Simulation summary

We ran DFT-PBEsol on hexagonal Li3As [P63/mmc] (remark: without LO-TO splitting) and found that its top optical phonon is 464 cm-1. We ran DFT-PBE on trigonal Cu2ScGaO4 [P-3m1] (remark: without LO-TO splitting) and found that its top optical phonon is 719 cm-1. When tetragonal Na2BaNI [P4/mmm] is calculated with PET-OMat-S (machine-learned potential) (remark: without LO-TO splitting), the top optical phonon is 259 cm-1. When YInO3 [R32] is calculated with DFT-r2SCAN (remark: without LO-TO splitting), the top optical phonon is 593 cm-1. Experiment gives YInO3 (P63cm) a highest zone-centre phonon of 611 cm⁻¹ (powder, 295 K, Raman). When fluorite-type NiSi2 (-1% biaxial strain in the (111) plane) is calculated with SevenNet-l3i5 (machine-learned potential) (remark: without LO-TO splitting), the top optical phonon is 278 cm-1. When cubic MoO3 (on the lattice of ReO3) is calculated with DFT-r2SCAN (remark: without LO-TO splitting), the top optical phonon is 546 cm-1. In the lab, unstrained MoO3 (orthorhombic alpha, Pnma) shows a highest zone-centre phonon of 996 cm⁻¹ (300 K, micro-Raman). When CsCl-type CoAl is calculated with DFT-PBE (remark: without LO-TO splitting), the top optical phonon is 338 cm-1. We ran SevenNet-l3i5 (machine-learned potential) on trigonal YBiIn2O6 [P-3m1] (remark: without LO-TO splitting) and found that its top optical phonon is 587 cm-1. When tetragonal InP [I4/mcm] is calculated with DFT-PBEsol (remark: without LO-TO splitting), the top optical phonon is 287 cm-1. When InP (zinc blende, F-43m) is measured, the highest zone-centre phonon is 302 cm⁻¹ (confocal micro-Raman). When monoclinic YNbO4 [P2/c] is calculated with DFT-PBEsol (remark: without LO-TO splitting), the top optical phonon is 793 cm-1. Measurements on YNbO4 (M fergusonite (monoclinic), C2/c) find a highest zone-centre phonon of 815 cm⁻¹ (powder, Raman-active modes only, Raman spectroscopy). When Hg6SeS2Te3 [P31m] is calculated with PET-OMat-S (machine-learned potential) (remark: without LO-TO splitting), the top optical phonon is 232 cm-1. We ran DFT-PBEsol on beta-TiPt (at 3 GPa) (remark: without LO-TO splitting) and found that its top optical phonon is 161 cm-1.